DFT results

Ga2PSb (P3m1, No. 156) by PBEsol => V/N 24 Å3/atom
IrPtW2 (Pmm2, No. 25) by PET-OMAD-S (machine-learned potential) => V/N 15 Å3/atom
CuAu-ordered AsGa2P by PBE => V/N 23 Å3/atom
MgHgS2 (P-4m2), -1% biaxial strain in the (001) plane by SevenNet-l3i5 (machine-learned potential) => V/N 25 Å3/atom
AlGaO3 (R3m, No. 160), (0001) biaxial strain, ε = +1% by rev-vdW-DF2 => V/N 10 Å3/atom
aluminium antimonide by LDA => V/N 28 Å3/atom [measured: volume = 28.86 Å³/atom (diffraction)]
AlB2-type HfB2 (P6/mmm) by LDA => V/N 10 Å3/atom [measured: volume = 9.90 Å³/atom (diffraction)]
zinc monoselenide, (001) biaxial strain, ε = -1.6% by rSCAN => V/N 22 Å3/atom [measured: unstrained ZnSe (F-43m): volume = 22.76 Å³/atom (diffraction)]
CrB-type nickel monoboride by r2SCAN => V/N 8 Å3/atom [measured: volume = 8.02 Å³/atom (diffraction)]
indium metal (R-3m, No. 166) by PET-OMAD-S (machine-learned potential) => V/N 32 Å3/atom [measured: In (I4/mmm): volume = 26.14 Å³/atom (diffraction)]
dipotassium tetrabromopalladate (P4/mmm, No. 123) by PBEsol => V/N 33 Å3/atom [measured: volume = 33.79 Å³/atom (diffraction)]
Be2HgP2 (P-3m1, No. 164) by PET-MAD-S 1.6 (machine-learned potential) => V/N 16 Å3/atom
low quartz (silicon(IV) oxide), uniaxial strain ε = +2.4% along [0001] by PBEsol+D3 => V/N 12 Å3/atom [measured: unstrained SiO2 (P3121): volume = 12.58 Å³/atom (diffraction)]
CuPt (P6_3/mmc, No. 194) by r2SCAN => V/N 15 Å3/atom
2H-stannic sulfide by SevenNet-l3i5+D3(BJ) (machine-learned potential) => V/N 23 Å3/atom
cubic perovskite caesium cadmium fluoride, (001) biaxial strain, ε = -1% by LDA => V/N 17 Å3/atom